Calculated properties

With GGA-PBE, we obtain for cryolite-type Na3YF6 in P21/c an average electron effective mass of 0.58 m_0.
With GGA-PBEsol, we obtain for Cu₂Mn₂AsSb in P4mm (remark: not the ground state) a cell volume per atom of 15.2 A^3/atom.
Calculations on In₂Al₂P₃As in Pm with WC yield a computed min. direct gap of 1.005 eV.
Calculations on ScBiO₂Se in I4mm with revPBE yield an E_form of -1.88 eV/atom.
Calculations on TaVC₂ in P6̄m2 with MACE-MPA-0 (machine-learned potential) yield an E_form of -0.35 eV/atom.
With MACE-MPA-0 (machine-learned potential), we obtain for rhombohedral Ba₂BiSbO₆ a cell volume per atom of 16.3 A^3/atom. Experimentally, it has a volume of 15.66 Å³/atom (diffraction).
Calculations on a 2D sheet of VS₂ (+3% uniaxial strain in its plane, at right angles to a shortest lattice vector, other dimensions held) with GGA-PBEsol yield a D(E) averaged from about 0.2 eV below to about 0.2 eV above EF of 0.781 states/eV per atom and a 2D uniaxial stress σ (positive in tension) of 2.796 N/m.
With GGA-PBEsol, we obtain for CoNiCuAl₃ in Pm a D(E) averaged from about 0.4 eV below to about 0.4 eV above EF of 0.428 states/eV per atom, a spin polarization ratio near the Fermi energy of -4.72 % and a largest local spin magnetic moment μ_spin of 0.374 Bohr magnetons.
With GGA-PBEsol, we obtain for ScGe₂TaO₆ in Fm3̄m (at 1.5 GPa) (remark: doubtful) a hole conductivity effective mass (directional harmonic mean) of 1.545 m_0.
Calculations on CuAu-ordered InGaSb₂ with GGA-PBE (remark: doubtful: the k-mesh, or the interpolation on it, may be too coarse) yield a θD from the mean sound velocity of 198.4 K.
Calculations on FeNi2O4 in Fd-3m (-1.5% biaxial strain in the (001) plane) with GGA-PBE (remark: doubtful) yield a D(E) averaged from about 0.4 eV below to about 0.4 eV above EF of 0.748 states/eV per atom.
Calculations on fcc Ni (no spin) with GGA-PBEsol yield a cell volume per atom of 10.3 A^3/atom. Experiment gives Ni (Fm-3m) a volume of 10.94 Å³/atom (293 K, diffraction).
With PET-MAD-S 1.6 (machine-learned potential), we obtain for SnGe₇Si₂ in R3m (+2% biaxial strain in the (0001) plane) a strain energy per atom of 7.671 meV atom⁻¹ and an avg. in-plane stress (+ = tension) of 2.540 GPa.
With r²SCAN, we obtain for RuCoAl₂ in P4/mmm (+6.75% shear strain between [110] and [001]) a D(E) averaged from about 0.2 eV below to about 0.2 eV above EF of 0.470 states/eV per atom, a mean magnitude of the group velocity on the Fermi surface of 4.598 10⁵ m/s, a strain energy per atom of 24.15 meV atom⁻¹ and a τ_shear of 9.334 GPa.
With GGA-PBEsol, we obtain for β-Ge₃N₄ (-4.5% biaxial strain in the (0001) plane) a cell volume per atom of 11.8 A^3/atom.
With MACE-MPA-0 (machine-learned potential), we obtain for NiAgCu2 in R-3m a Voigt–Reuss–Hill shear modulus of 44.02 GPa, an E_VRH of 118.0 GPa, a C11 of 200.1 GPa, a C12 of 96.79 GPa, a C13 of 76.83 GPa and a C33 of 207.7 GPa.
Calculations on Ga₄TeSeS₂ in P3m1 (+0.5% biaxial strain in the (0001) plane) with rVV10 (remark: without LO-TO splitting) yield an ω_max(Γ) of 299 cm^-1.
Calculations on As2GaN3 in P3m1 with LDA yield a D(E) averaged from about 0.4 eV below to about 0.4 eV above EF of 0.146 states/eV per atom.
With GGA-PBEsol, we obtain for MnCoB₄ in Pmm2 a D(E) averaged from about 0.2 eV below to about 0.2 eV above EF of 0.265 states/eV per atom.
With GGA-PBEsol, we obtain for Si₃GeSn₂ in Imm2 (+1.5% biaxial strain in the (001) plane) (remark: doubtful: the gap is so narrow that the bands may be crossed or inverted) a computed band gap of 0.06 eV.
With r2SCAN+rVV10, we obtain for Ga₃PSb₂ in Imm2 (-2.4% biaxial strain in the (010) plane) a computed band gap of 0.45 eV.
With PET-OMat-S (machine-learned potential), we obtain for In₃P₂As in P3m1 a cell volume per atom of 27.5 A^3/atom.
Calculations on CdMn5Te6 in C2/m with LDA yield a D(E) averaged from about 0.4 eV below to about 0.4 eV above EF of 0.879 states/eV per atom, a spin polarization ratio near the Fermi energy of -24.03 % and a largest local spin magnetic moment μ_spin of 3.649 Bohr magnetons.
Calculations on MgY₂O₄ in I4/mmm with r²SCAN yield an E_form of -3.46 eV/atom.